We ran PET-OMat-S (machine-learned potential) on Mn3Pb in P63/mmc, hexagonal and found that its mean atomic volume is 14.2 Å³/atom.
When PS in C2/c (at 2 GPa) is calculated with r2SCAN+D3(BJ), the theoretical smallest direct gap is 1.963 eV.
We ran DFT-PBEsol on CaNiSe2 in Cmcm, orthorhombic and found that its mean atomic volume is 21.8 Å³/atom.
When Ir3Sn2Pb in R32 is calculated with r2SCAN+SOC, the ΔE_f is -0.07 eV atom⁻¹.
When LiCa2SbO in P4/mmm is calculated with PBEsol+D3, the frequency of the lowest Γ-point optical mode (negative values denote imaginary frequencies) is 125.5 cm^-1.
When antiperovskite Mg3NBi (at 5 GPa) is calculated with DFT (LDA), the mean atomic volume is 15.8 Å³/atom.
When ScIr2Ga2 in I4/mmm, tetragonal is calculated with vdW-DF, the mean atomic volume is 18.2 Å³/atom.
We ran DFT (LDA) on Bi3S3Te2 in I4/mmm, tetragonal and found that its electronic density of states near the Fermi level (within about 0.4 eV) is 0.526 states/eV per atom.
When Hg3ZnS3Te in Pm, monoclinic is calculated with HISS, the theoretical smallest direct gap is 0.954 eV and the directional harmonic mean hole mass ⟨1/m_h*⟩⁻¹ is 0.236 m₀.
When BaSr2CaO4 in Cmmm, orthorhombic (-1.6% (001) biaxial strain) is calculated with DFT-r2SCAN, the total (electronic + ionic) dielectric constant is 20.0.
When Zr2NbAu in P4/mmm, tetragonal is calculated with DFT-PBEsol, the incompressibility is 140 GPa.
We ran DFT-PBEsol on MgAg2TiSe4 in I-4 and found that its mean atomic volume is 25.3 Å³/atom.
When Rb2IBrF2 in Cmcm, orthorhombic is calculated with DFT-PBEsol, the mean clamped-ion dielectric constant is 2.987 and the mean long-wavelength refractive index is 1.728.
When SrCuAgSnSSe3 in P1, triclinic is calculated with DFT-PBEsol, the frequency of the lowest Γ-point optical mode (negative values denote imaginary frequencies) is 24.88 cm^-1.
When Nb3Ti2Mo in Amm2, orthorhombic (cell parameters taken from Nb3W2Mo) is calculated with PBEsol+DMFT, the maximum dynamically screened moment of a d shell in the paramagnetic state is 0.239 μB, the largest instantaneous d-shell magnetic moment is 1.758 μB and the quasiparticle mass enhancement factor m*/m_b is 1.159.
We ran r2SCAN+SOC on AuPd2Sn2Sb in R-3m and found that its ΔE_f is -0.19 eV atom⁻¹.
We ran DFT-PBEsol on Sr2FeAgO6 in R-3, rhombohedral and found that its mean atomic volume is 12.0 Å³/atom.
When Li4PbSb2 in R-3m, rhombohedral is calculated with PET-MAD-S 1.6 (machine-learned potential) (remark: without LO-TO splitting), the maximum zone-center phonon frequency (no LO-TO splitting) is 323 cm^-1.
When W2S3Te in P3m1, trigonal is calculated with PET-OMat-S+D3(BJ) (machine-learned potential), the mean atomic volume is 19.1 Å³/atom.
When ZrN in P-62m, hexagonal is calculated with TM, the mean atomic volume is 13.1 Å³/atom. Measurements on ZrN (Fm-3m) find a volume of 11.99 Å³/atom (diffraction).
We ran Stillinger-Weber (force field) on Zn2Cd3S2Te3 in Imm2, orthorhombic and found that its incompressibility is 56 GPa.
When Nb8Au in I4/mmm, tetragonal is calculated with DFT-PBEsol, the electronic density of states near the Fermi level (within about 0.2 eV) is 0.858 states/eV per atom, the G_Hill is 53.41 GPa, the VRH-averaged elastic modulus E is 146.5 GPa, the c11 is 262.8 GPa, the c12 is 166.3 GPa and the c13 is 144.9 GPa.
We ran DFT-PBEsol on Ca2RuRhN2 in Pmmm, orthorhombic and found that its electronic density of states near the Fermi level (within about 0.4 eV) is 0.470 states/eV per atom and its ω_max(Γ) of the simulation cell is 849.8 cm^-1.
When KNaMgTe2 in I-4m2 is calculated with GW (G0W0@r2SCAN), the theoretical bandgap energy is 3.23 eV.
We ran OFR2 on Cs3KH4 in Cmmm, orthorhombic and found that its electron effective mass m* is 0.50 m₀.
When BaWF6 in R-3m, rhombohedral is calculated with DFT-PBEsol (remark: doubtful: it relaxed to a cell whose proportions differ from the given one's by over 8%), the frequency of the lowest Γ-point optical mode (negative values denote imaginary frequencies) is -29.66 cm^-1.
When TaVCu6Zn4 in I4/mmm, tetragonal (applied [110]–[001] shear of +3.6%) is calculated with DFT-PBEsol, the theoretical bandgap energy is 0.00 eV.
When BAl6Sb6As in R3m, rhombohedral is calculated with DFT-r2SCAN, the density is 4.306 g/cm³, the average nearest-neighbor distance is 2.544 Å, the unit-cell parameter a is 4.231 Å, the c lattice constant is 73.00 Å and the average distance from the Sb site to the atoms in its nearest-neighbour shell is 2.607 Å.
We ran DFT-r2SCAN on TiV2SiC4 in P3m1 and found that its mean atomic volume is 11.5 Å³/atom.
When BaSr2Pb3Se4S2 in C2 is calculated with PET-MAD-S 1.6 (machine-learned potential), the ΔE_f is -1.54 eV atom⁻¹.
When Na2AcYTe3S in Pm, monoclinic is calculated with DFT-r2SCAN, the density is 4.912 g/cm³, the average nearest-neighbor distance is 3.015 Å, the unit-cell parameter a is 7.794 Å, the unit cell dimension b is 4.496 Å, the c lattice constant is 7.809 Å and the lattice parameter β (conventional cell) is 106.3 deg.
We ran DFT-r2SCAN on B3AlP3As in Amm2, orthorhombic (at 3 GPa) and found that its frequency of the lowest Γ-point optical mode (negative values denote imaginary frequencies) is 74.78 cm^-1.